Computed values

Q: What does r2SCAN meta-GGA give for Ga3Al2P2Sb3 in R3m (on the lattice of Ga3Al2As2Sb3)?
A: The calculated smallest direct gap is 0.418 eV.

Task: estimate the WC result for cobalt distannide (CoSn2) in Fm-3m ((001)-plane biaxial strain: +0.5%).
Answer: volume 19.3 Å³/atom
In experiments on unstrained CoSn2 (I4/mcm), the volume is 18.42 Å³/atom (diffraction).

Q: What does r2SCAN meta-GGA give for Cd3Zn4Se7 in R3m?
A: The electron effective mass is 0.11 m_e.

Q: What does DFT (PBEsol) give for Ta2VFeCo2 in C2/m?
A: The lowest optical phonon at the zone centre (negative if imaginary) is 112.9 cm⁻¹.

Task: estimate the PET-OMat-S+D3(BJ) (machine-learned potential) result for Na2CaO2 in P-3m1.
Answer: lowest optical phonon at the zone centre (negative if imaginary) 174.1 cm⁻¹, mean lattice thermal conductivity at 300 K 6.717 W/(m K), lattice thermal conductivity across the c axis at 300 K 7.035 W/(m K), lattice thermal conductivity along the c axis at 300 K 6.081 W/(m K) and mean lattice thermal conductivity at 300 K with a single isotope of each element 6.740 W/(m K)

Q: What does DFT (PBEsol) give for CaSn2Se3 in Immm (shear strain of +2.25% between the [001] and [010] directions)?
A: The lowest optical phonon at the zone centre (negative if imaginary) is 57.56 cm⁻¹.

Task: estimate the GFN1-xTB (tight binding) result for Sn3Si2 in Imm2 (+1% uniaxial strain parallel to [010]) (remark: without LO-TO splitting).
Answer: highest zone-center phonon 427 cm-1

Task: estimate the r2SCAN meta-GGA result for CsKCdO2 in C2/m.
Answer: hole mass (harmonic mean over directions) 2.567 m_e

Task: estimate the PET-OMAD-S (machine-learned potential) result for Sc2ZrIn in P4/mmm (remark: doubtful: it relaxed to a cell whose proportions differ from the given one's by over 8%).
Answer: volume 22.2 Å³/atom

Q: What does HSE06 hybrid DFT give for VWGe2Si2 in C2/m (on the lattice of TaWGe2Si2)?
A: The calculated band gap is 0.00 eV.

Q: What does N12 give for AlScGa in P63/mmc?
A: The volume is 17.7 Å³/atom.

Task: estimate the WC+SOC result for WNi3Mg2 in P4/mmm.
Answer: density of states within about 0.2 eV of the Fermi level 0.585 states/eV per atom

Q: What does DFT (PBEsol) give for RhCu2Al3 in Cmmm?
A: The transverse speed of sound in a polycrystal is 3.304 km/s and the elastic Debye temperature is 467.6 K.

Task: estimate the MACE-MPA-0 (machine-learned potential) result for Ba2PdCu in Amm2.
Answer: bulk modulus 20 GPa

Task: estimate the PET-OMat-S (machine-learned potential) result for CsRbLi2S2 in P4mm.
Answer: volume 25.7 Å³/atom

Q: What does DFT (PBEsol) give for strontium selenate (SrSeO4) in I41/a (remark: without LO-TO splitting)?
A: The highest zone-center phonon is 844 cm-1.

Task: estimate the r2SCAN meta-GGA result for RuGe2 in C2/m (-1% uniaxial strain parallel to [100]).
Answer: longest distance from Ge to its first shell of neighbours 3.345 Å and mean transverse strain 0.260 %

Task: estimate the r2SCAN meta-GGA result for CaCdAl8O14 in C2.
Answer: volume 12.3 Å³/atom

Task: estimate the HSE06+D3 result for HHgCl3 in P-1.
Answer: volume 27.2 Å³/atom

Task: estimate the rVV10 result for HfS2BrCl in P1.
Answer: bulk modulus 25 GPa

Task: estimate the HISS+SOC result for Cs3Rb3Au2Br4 in C2/m.
Answer: calculated band gap 3.76 eV

Q: What does MACE-MPA-0 (machine-learned potential) give for Ti3Ir2NiSi3 in P-62m?
A: The formation energy is -0.84 eV/atom.

Task: estimate the SevenNet-l3i5 (machine-learned potential) result for ScTiZr6Cu4 in I4mm ((001)-plane biaxial strain: -1.2%) (remark: without LO-TO splitting).
Answer: highest zone-center phonon 209 cm-1

Task: estimate the DFT-LDA result for Bi2Sb2S2TeSe3 in Cm.
Answer: electron effective mass 0.55 m_e